According to LDA, cubic Ba2RuTaO6 [#225] has an electronic density of states near the Fermi level (within about 0.2 eV) of 0.457 states/eV per atom.

According to r²SCAN, tetragonal SnGeTe2 [#123] has an energy relative to the ordered R-3m structure of 23.32 meV per atom.

At the r²SCAN level, trigonal WMoS2Te2 [#156] (at 6 GPa) (remark: doubtful: so small a gap may close between the k-points) shows a computed energy gap of 0.02 eV.

According to GGA-PBE, tetragonal Tl2InSbS4 [#121] has a length of lattice vector a of 7.873 angstrom, a c-axis length of 7.802 angstrom, a mass density of 5.313 g/cm^3 and a mean distance to the closest neighbouring atom of 2.689 angstrom.

At the PET-MAD-S 1.6 (machine-learned potential) level, Pb5SSe4 [Immm] (remark: without LO-TO splitting) shows a top zone-centre optical mode of 183 cm-1.

According to PBE+D3(BJ), monoclinic Sn4S5Se3 [#6] has a formation energy from the elements of -0.46 eV per atom.

In experiments on YNbO4 (C2/c), the optical gap is 4.4 eV (at an unstated temperature, from Tauc plots of transmittance, on a single crystal). At the GGA-PBE level, tetragonal yttrium niobate [#115] shows a computed lowest direct bandgap of 2.145 eV.

At the WC level, tetragonal tin antimonide [#123] (+1.5% uniaxial strain along [110], other dimensions held) shows an electronic density of states near the Fermi level (within about 0.2 eV) of 0.557 states/eV per atom and a uniaxial stress (tension positive) of 1.207 GPa.

According to PET-OMat-S (machine-learned potential), PdAu2In3 [R3m] has a lowest q = 0 optical phonon frequency ν_opt (minus sign if imaginary) of 22.83 cm-1.

At the GGA-PBE level, tetragonal PdZrP2 [#129] shows a formation energy from the elements of -0.85 eV per atom.

According to GGA-PBEsol, monoclinic titanium orthosilicate [#5] has an average distance from the Ti site to its 4 nearest neighbors of 1.801 angstrom.

According to GGA-PBEsol, K2NiF4-type dicalcium silicate [#139] (+1% biaxial strain in the (110) plane) has a conduction-band effective mass of 0.61 m₀.

In experiments on NbAs (I41md), the volume is 17.39 Å³/atom (diffraction). According to SCAN, cubic niobium arsenide [#225] has a volume per atom of 18.1 Å³/atom.

According to GFN1-xTB (tight binding), trigonal In5AlP6 [#156] (remark: without LO-TO splitting) has a top zone-centre optical mode of 374 cm-1.

At the revPBE level, triclinic Sn2SiGeSe8 [#2] (at 4 GPa) shows an electronic density of states near the Fermi level (within about 0.4 eV) of 0.277 states/eV per atom.

According to r²SCAN+rVV10, monoclinic MoSnS3Se [#6] has an average distance from the Sn site to its 6 nearest neighbors of 2.708 angstrom.

According to PET-OMat-S (machine-learned potential), Cd2MgMoO6 [I4/m] has a lowest q = 0 optical phonon frequency ν_opt (minus sign if imaginary) of -155.9 cm-1.

According to HSE06@PBE, a sheet of In2GaSe3 has a valence band maximum below the vacuum level of 6.26 eV.

According to PET-OMat-S (machine-learned potential), TiSnS2Se2 [Cm] (-3.6% uniaxial strain along [100]) has a volume per atom of 23.7 Å³/atom.

At the r²SCAN level, cubic ScTiO3 [#221] (at 4 GPa) shows an electronic density of states near the Fermi level (within about 0.2 eV) of 0.510 states/eV per atom.

At the MACE-MPA-0 (machine-learned potential) level, trigonal CuZnO2 [#156] shows a c44 of 20.03 GPa.

At the HSEsol level, orthorhombic NbW2ReS8 [#25] shows a computed energy gap of 1.21 eV.

At the HSE level, a sheet of CdMnCl4 (+2% uniaxial strain in its plane, at right angles to a shortest lattice vector) shows a valence band maximum below the vacuum level of 7.79 eV.

At the revPBE level, tetragonal Hf3TiO8 [#121] shows a computed lowest direct bandgap of 3.444 eV.